Computed values

Q: What does HSE06 give for Cs2HgSn3S8 in P2_12_12_1?
A: The heat of formation is -0.70 eV/atom.

Q: What does r2SCAN+D4 give for NdFeO3 in Pnma?
A: The heat of formation is -2.79 eV/atom.
Experiment gives it a formation enthalpy of -1362 kJ/mol (298.15 K).

Task: estimate the r2SCAN+D4 result for rock-salt MgS in Fm-3m.
Answer: C33 158 GPa, C44 61.1 GPa and C66 61.1 GPa

Q: What does HSE06+D3 give for L21 Pd2HfAl?
A: The heat of formation is -0.95 eV/atom.

Task: estimate the vdW-DF-cx result for LiNbO3-type LiTaO3.
Answer: heat of formation -2.80 eV/atom
When LiTaO3 (R3c) is measured, the formation enthalpy is -1416 kJ/mol (rhombohedral, powder, 298 K, oxide melt solution calorimetry with thermochemical cycle).

Q: What does vdW-DF-cx give for ErSi in Cmcm?
A: The atomic volume is 20.5 A^3/atom.
When it is measured, the volume is 20.52 Å³/atom (diffraction).

Task: estimate the PBE result for BIBO (BiB3O6) (remark: it relaxed far from the starting structure).
Answer: ε∞ 3.34
In the lab, BiB3O6 (C2) shows an electronic permittivity of 2.9 (monoclinic, single crystal, along b, 300 K, polarized IR reflectivity).

Q: What does PBEsol give for GaAs?
A: The calculated minimum vertical gap between the valence and conduction bands is 0.42 eV.
In the lab, it shows a band gap of 1.43 eV (zincblende).

Q: What does PBE give for IrSn2 in Fm-3m?
A: The a is 6.434 Å.
When IrSn2 (Fm-3m) is measured, a = 6.34 Å (fluorite, 298 K).

Task: estimate the r²SCAN result for Hg3AsS4Cl in P6_3mc.
Answer: calculated E_gap 1.71 eV
In experiments on it, the optical gap is 2.41 eV (taken as an indirect gap, at room temperature, from a Tauc plot of absorption, on a single crystal).

Q: What does optB88-vdW give for pyrite-type RhSe2?
A: The a is 6.105 Å.
Experiment gives RhSe2 (Pa-3) a = 5.982 Å (diffraction).

Q: What does BEEF-vdW give for NaClO3 in P213?
A: The heat of formation is -0.67 eV/atom.
Experimentally, it has a formation enthalpy of -365.8 kJ/mol (298 K).

Task: estimate the vdW-DF3-opt2 result for cubic Laves phase GdPt2.
Answer: heat of formation -1.11 eV/atom
In experiments on GdPt2 (Fd-3m), the formation enthalpy is -299.9 kJ/mol (powder, direct synthesis calorimetry).

Q: What does r2SCAN+rVV10, Reuss's bound, as under hydrostatic pressure give for calcite-type ZnCO3?
A: The bulk elastic modulus is 136 GPa.
Experimentally, ZnCO3 (R-3c) has a bulk modulus of 124 GPa (compression equation of state).

Q: What does RPBE give for CeRu4Sb12 in Im-3?
A: The C33 is 183 GPa, the C44 is 43.8 GPa and the C66 is 43.8 GPa.

Q: What does revPBE+D3 give for B2 CsAu?
A: The a is 4.283 Å.
Measurements on it find a = 4.262 Å (diffraction).

Task: estimate the MS2 result for Na2O2 in P-62m.
Answer: heat of formation -1.16 eV/atom
Experimentally, it has a formation enthalpy of -510.9 kJ/mol (298 K).

Task: estimate the r2SCAN+D4 result for Pb2MnO4 in P-42_1c.
Answer: atomic volume 15.0 A^3/atom
Experiment gives it a volume of 14.98 Å³/atom (diffraction).

Q: What does HSE06, corrected for spin-orbit coupling give for BaMn2Sb2 in I4/mmm?
A: The heat of formation is -0.78 eV/atom.

Task: estimate the BEEF-vdW result for red bronze KMo3O9 in C2/m.
Answer: μ_spin(Mo) 0.00 μ_B

Task: estimate the SCAN result for YCd4O(BO3)3 in Cm.
Answer: heat of formation -2.25 eV/atom

Task: estimate the G0W0@HSE06 with spin-orbit coupling result for spinel HgCr2S4 (at the r2SCAN geometry).
Answer: calculated E_gap 1.41 eV
Experimentally, HgCr2S4 (Fd-3m) has an optical gap of 1.4 eV (optical absorption edge).

Q: What does optB88-vdW give for sulvanite (Cu3VS4) (remark: without LO-TO splitting)?
A: The maximum zone-center phonon frequency (no LO-TO splitting) is 428 1/cm.

Q: What does BLYP give for Pb in Fm-3m?
A: The compressional wave velocity vp is 2.07 km/s, the vT is 0.902 km/s and the Debye characteristic temperature is 92.0 K.
Experimentally, Pb (Fm-3m) has a longitudinal speed of sound of 1960 m/s (298 K, rolled), a transverse speed of sound of 700 m/s (rolled) and a Debye temperature of 90 K (bulk value, not surface).

Q: What does PBE0 give for Mn2O3 in Pbca?
A: The calculated minimum vertical gap between the valence and conduction bands is 3.04 eV.
In the lab, Mn2O3 (ζ, perovskite, P-1) shows a band gap of 0.45 eV (direct).

Q: What does vdW-DF2 give for skutterudite CoAs3 in Im-3?
A: The atomic volume is 19.8 A^3/atom.
When it is measured, the volume is 17.26 Å³/atom (diffraction).

Q: What does BLYP give for wurtzite-stannite Cu2CdGeS4 in Pmn2_1?
A: The heat of formation is -0.44 eV/atom.

Q: What does OFR2 give for NaLuS2 in R-3m?
A: The calculated minimum vertical gap between the valence and conduction bands is 3.28 eV.

Q: What does r2SCAN0 give for δ-Er2S3 in P2_1/m (remark: 4f levels left out)?
A: The calculated minimum vertical gap between the valence and conduction bands is 3.23 eV.
Experiment gives it a band gap of 2.58 eV (monoclinic, single crystal).

Task: estimate the r2SCANh result for La3Ni in Pnma.
Answer: a 7.142 Å, b 10.494 Å and c 6.689 Å

Task: estimate the LAK result for LaRu4P12 in Im-3.
Answer: atomic volume 15.9 A^3/atom

Q: What does PBEsol give for Cu2CdSiS4 in Pmn2_1?
A: The a is 7.543 Å, the b is 6.391 Å and the c is 6.190 Å.
In the lab, Cu2CdSiS4 (Pmn21) shows a = 7.609, b = 6.481, c = 6.249 Å (single crystal, 296 K, single-crystal XRD, on the paper's own axes).